Simulation summary

- cubic LaTiO3 (Pm-3m), at 3 GPa: WC DOS near EF (about ±0.2 eV) 0.389 states/eV per atom
- K2HF (P4/mmm), biaxial ε∥ = +1%, (110) plane: r2SCAN meta-GGA static εr 6.7
- In2AlN3 (P-3m1), at 8 GPa: DFT (PBE) unit cell dimension a 3.136 Å, c-axis lattice parameter 7.777 Å, theoretical density 7.485 g/cc, mean nearest-neighbour (NN) spacing 2.193 Å, avg. NN distance at the In site (6 neighbors) 2.290 Å
- Gd2EuO3 (Imm2), +3% uniaxial strain along [100]: MACE-MPA-0 (machine-learned potential) average volume per atom 20.0 A^3/atom
- Pb2ZrRuO6 (lead zirconium ruthenium oxide) (Fm-3m), at 8 gigapascals: r2SCAN meta-GGA average volume per atom 12.8 A^3/atom
- ordered PbS0.5Se0.5 (R-3m), at 1.5 gigapascals: LAK average volume per atom 28.8 A^3/atom
- Cr3MnGaIn intermetallic (P4mm): DFT (PBEsol) E_form 0.08 eV/atom
- In2AlPSb2 (Cm), biaxial ε∥ = -0.8%, (001) plane: DFT (PBE) unit cell dimension a 14.49 Å, lattice parameter b 4.369 Å, c-axis lattice parameter 12.57 Å, theoretical density 4.874 g/cc, mean nearest-neighbour (NN) spacing 2.637 Å, smallest first-neighbour distance of phosphorus 2.425 Å
- 1T-HfSe2 (P-3m1): PET-OMat-S+D3(BJ) (machine-learned potential) average volume per atom 24.3 A^3/atom
- ZrNb2MoN4 (zirconium niobium molybdenum nitride) (P2/m): WC DOS near EF (about ±0.2 eV) 0.290 states/eV per atom
- CrWN2 (chromium tungsten nitride) (Pmm2), -2% [010] uniaxial strain: MACE-MPA-0 (machine-learned potential) average volume per atom 9.0 A^3/atom
- BaMgCd4Sb4 (barium magnesium cadmium antimonide) (P2/m): DFT (PBE) bulk modulus 37 GPa
- Li6CS (P-6m2): SCAN calculated VBM–CBM gap 0.00 eV
- ZrTaNb2N4 (P3m1): r2SCAN meta-GGA E_form -1.41 eV/atom
- 4H-SnS2 (P63mc): PBE+D3(BJ) direction-averaged hole mass mh (harmonic mean) 0.770 mₑ
- LaYTa2O8 (lanthanum yttrium tantalum oxide) (P2): DFT (PBE) direction-averaged hole mass mh (harmonic mean) 2.323 mₑ
- SiO2 (P3121), at 5 gigapascals: DFT (PBEsol) (remark: doubtful: it includes the strain energy of another functional's geometry) ΔH relative to P6222 -52.63 meV atom⁻¹
- rorisite (CaFCl) (P4/nmm): DFT (PBE) static εr 12.4
- AgCu2Sn (Pmm2), -2.25% uniaxial strain along [001]: DFT (PBEsol) unit cell dimension a 4.445 Å, lattice parameter b 5.650 Å, c-axis lattice parameter 4.877 Å, theoretical density 9.590 g/cc, mean nearest-neighbour (NN) spacing 2.714 Å, smallest first-neighbour distance of silver 2.687 Å
- rhombohedral BaTiO3 (R3m): DFT (PBE) static εr 31.5; vs observed: static permittivity 500 (trigonal perovskite, 173 to 203 K, approximate, below 100 MHz)
- HfCrN2 (hafnium chromium nitride) (P-3m1): r2SCAN meta-GGA E_form -1.16 eV/atom
- Li2CuP (lithium copper phosphide) (Cmcm): DFT (PBEsol) average volume per atom 14.2 A^3/atom; vs observed: Li2CuP (P-3m1): volume 13.68 Å³/atom (diffraction)
- LaCu intermetallic (Pnma): r2SCAN+rVV10 (remark: doubtful) DOS near EF (about ±0.2 eV) 0.594 states/eV per atom
- LaHfNO2 (Imma): PW91 direction-averaged hole mass mh (harmonic mean) 0.500 mₑ
- HgZnSTe (R3m), +1% [11-20] uniaxial strain: DFT (PBE) calculated VBM–CBM gap 0.00 eV
- ordered In0.5Al0.5P (Cm): GW (G₀W₀@PBE) calculated minimum direct energy gap 2.367 eV; vs observed: In0.5Al0.5P (alloy, F-43m): smallest direct gap 2.61 eV (film, 6e+17 carriers per cm³, p-type cladding layer in laser structure, photoreflectance)
- TiCoNi2Al2 intermetallic (Amm2), -0.8% [010] uniaxial strain: MACE-MPA-0 (machine-learned potential) energy relative to the unstrained structure 0.410 meV atom⁻¹, uniaxial stress σ (positive in tension) -1.268 GPa
- HfMo3Te8 (hafnium molybdenum telluride) (Pm): optB88-vdW DOS near EF (about ±0.4 eV) 0.523 states/eV per atom
- ordered Al0.75Ga0.25N (Pm-3m), at 9 gigapascals: DFT-LDA calculated VBM–CBM gap 1.76 eV; vs observed: Al0.75Ga0.25N (alloy, wurtzite, P63mc): band gap 5.25 eV (film, 300 K, deep-UV photoluminescence)
- MnFe2PtGe2 (manganese iron platinum germanide) (P3m1): DFT (PBE) DOS near EF (about ±0.2 eV) 0.701 states/eV per atom, spin polarisation in the vicinity of the Fermi level -17.85 %, maximum atom-resolved spin moment 2.964 μ_B
- Mg5Zn2O7 (magnesium zinc oxide) (I4/mmm), under uniaxial strain of +2.4% in the [001] direction, other dimensions fixed: DFT (PBE) mean nearest-neighbour (NN) spacing 2.139 Å, smallest first-neighbour distance of magnesium 2.139 Å, first-shell Mg bond distance (max.) 2.184 Å
- Li2CrSe2 (P-4m2): DFT (PBEsol) minimum optical phonon frequency ω_min at the Γ point (imaginary modes negative) 98.06 cm-1